Computed values

According to r²SCAN+rVV10, a (130)-oriented Bi2 Ca3 O1 surface (Cmcm) has a surface energy of 0.70 J m⁻².
At the HSE06 level, Ge5As2Te8 (P-3m1) shows a computed lowest direct bandgap of 0.36 eV and a computed E_gap with SO coupling of 0.12 eV.
At the r²SCAN level, O4 Pt1 Ti1 (I41md) shows a B0 of 247 GPa.
According to r²SCAN+rVV10, a (0001)-oriented Br3 In1 K1 surface (P-3) has a surface energy of 0.15 J m⁻².
According to r²SCAN, nickel at an interstitial site (Ni_i) in Ni3P-type Ta3Ge has a Ni binding energy (one added atom) of -1.93 eV, a relaxation volume Ω_rel of an interstitial nickel atom of 12.7 Å³ and a Ni-induced change in net cell magnetic moment (one atom added) of 0.00 μB.
At the r²SCAN level, Ba1 Ge2 Ru2 (Fddd) shows a theoretical density of 7.44 g cm⁻³, an energy above the lowest-energy combination of other phases of -124 meV/atom, a cohesive energy of the solid of 5.01 eV/atom and a D(EF) of 0.27 per eV per atom.
At the HSE06 level, RaAg2S2 (I41/amd) shows a computed lowest direct bandgap of 3.15 eV.
According to the study of adsorption in HSE06+D4 (starting from r²SCAN's structures), a (11-20)-oriented surface of MgCN2 (magnesium carbodiimide) (R-3m) (slab: large) has an adsorption energy of hydrogen from HSE06 with the D4 dispersion correction of 1.49 eV.
According to r²SCAN+U, Cr1 Cu8 Nb4 O32 Sr8 Y3 (Cm) (remark: the magnetic order is undecided) has a maximum local magnetic moment of 2.52 μB, a magnetic polarization J of 0.05 T and a min(E_non-FM) − EFM of -131.2 meV per magnetic atom.
At the learned potential, on a structure that it relaxed and DFT didn't level, a (001)-oriented Ga4 O7 Sr1 surface (C2/c) shows a F adsorption energy from a machine-learned potential (geometry optimized with that potential, not DFT) of 0.27 eV.
According to r²SCAN, Hf1 O1 Zr1 (P21/c) has a theoretical density of 10.19 g cm⁻³, an energy above the lowest-energy combination of other phases of 18 meV/atom, a cohesive energy of the solid of 6.93 eV/atom and a D(EF) of 0.28 per eV per atom.
At the r²SCAN level, Pd1 Pt3 (I4/mmm) shows a computed electronic band gap of 0.00 eV.
According to a hydrogen-like model (on r²SCAN's band mass), Si on In's site in InSbSe3 (Pnma) (remark: a hydrogen-like estimate) has a HSE06 donor ionization energy of 0.01 eV and a HSE06-calculated depth ΔE of the deepest defect level from the closer of Ec and Ev of 0.01 eV.
At the DD-r²SCANH with spin-orbit coupling level, tetragonal copper cadmium germanium selenide shows a bandgap difference (lowest direct − fundamental, DD-r2SCANH) of 0.00 eV.
According to r²SCAN+rVV10, a (01-12)-oriented surface of Sc2C (discandium carbide) (P-3m1) has a workfunction of 3.21 eV.
According to r²SCAN+rVV10, Ba1 O4 Sn3 (P-62c) has a theoretical density of 6.10 g cm⁻³, an energy above the lowest-energy combination of other phases of 48 meV/atom and a cohesive energy of the solid of 4.92 eV/atom.
At the HSE06 level, Ba2 O6 Sr1 Te1 (R-3) (remark: without LO-TO splitting) shows a highest Γ-point phonon frequency of 741 1/cm.
At the r²SCAN+rVV10 level, alpha-SnSe (Pnma) shows a B0 of 31 GPa. When it is measured, the bulk modulus is 31 GPa (isothermal).
According to r²SCAN+rVV10, a (100)-oriented Al1 Hf3 N4 surface (Pm-3m) has a surface energy of 1.65 J m⁻².
According to a learned potential, harmonic, on a structure that the potential relaxed and DFT didn't, Al2 O7 Si2 (C2/c) has a frequency of the softest zone-centre optic mode with a machine-learning interatomic potential (negative when imaginary) of 130 1/cm, a highest Γ-point phonon frequency without LO-TO splitting (machine-learning potential) of 1148 1/cm, a lowest cell-doubling zone-boundary phonon frequency (MLIP, imaginary modes shown as negative) of 99 1/cm, a largest imaginary phonon frequency from a machine-learning potential (given as negative, 0 if none) of 0 1/cm, a MLIP maximum phonon frequency of 1206 1/cm and an average phonon frequency from a machine-learning interatomic potential of 547 1/cm.
According to r²SCAN, Gd4 S3 Si1 (I4/mmm) has a maximum local magnetic moment of 7.04 μB, a magnetic polarization J of 0.00 T, an abs((N_↑ − N_↓)/(N_↑ + N_↓)) at EF of 0.00 % and a min(E_non-FM) − EFM of -25 meV per magnetic atom.
At the HSE06 level, ZnSiAsP (I212121) shows a computed lowest direct bandgap of 1.86 eV and a computed E_gap with SO coupling of 1.77 eV.
At the r²SCAN+rVV10 level, Ag3 Br6 Gd1 (C2) shows a theoretical density of 5.71 g cm⁻³, an energy above the lowest-energy combination of other phases of 24 meV/atom and a cohesive energy of the solid of 3.35 eV/atom.
At the vdW-DF-cx level, Bi2 S4 Sr3 Te2 (R-3m) shows a theoretical density of 5.57 g cm⁻³ and an energy above the lowest-energy combination of other phases of 13 meV/atom.
At the r²SCAN level, a (121)-oriented Al1 Ga1 Mg1 S4 surface (I-4) shows a surface energy of 0.72 J m⁻².
According to r²SCAN+rVV10, Ge5 Se6 (C2/m) has a shear elastic modulus of 26 GPa and a tensile modulus of 67 GPa.
At the r²SCAN+rVV10 level, tetragonal silicon(IV) sulfide (remark: no self-trapped carrier was found) shows a self-trapped hole (STH) binding energy of 0.00 eV.
At the r²SCAN level, FeAl (iron monoaluminide) (P4/mmm) shows a maximum local magnetic moment of 2.26 μB, a magnetic polarization J of 0.00 T, an abs((N_↑ − N_↓)/(N_↑ + N_↓)) at EF of 0.00 % and a min(E_non-FM) − EFM of -176 meV per magnetic atom. Experiment gives FeAl (Pm-3m) an ordered moment of 0 μB (for Fe).
According to r²SCAN+rVV10, Br2 F2 Sn1 (C2/c) has a formation energy of -1.59 eV/atom.
At the PBEsol+DMFT at 600 K with U = 7 eV, paramagnetic level, yttrium ruthenate pyrochlore (u: 7.0, double counting: following, kelvin: 600) shows a DMFT gap in the paramagnetic phase of 0.0 eV, a DMFT long-time local moment along one axis in the paramagnetic state, maximum over sites of 1.76 μB and a largest single-axis instantaneous local moment from dynamical mean-field theory of 2.11 μB.
According to r²SCAN, a dilute Au dopant in C1 Si1 V3 (Cmcm) has a ΔH_sol(Au on Si site) of 0.64 eV, a solution energy of Au on the Si site at saturation of 0.73 eV and a relaxation volume of Au on the Si site of 6.9 Å³.
According to r²SCAN+U, a (01-12)-oriented B2 Ni1 O6 Sn1 surface (R-3) has a surface energy of 1.17 J m⁻².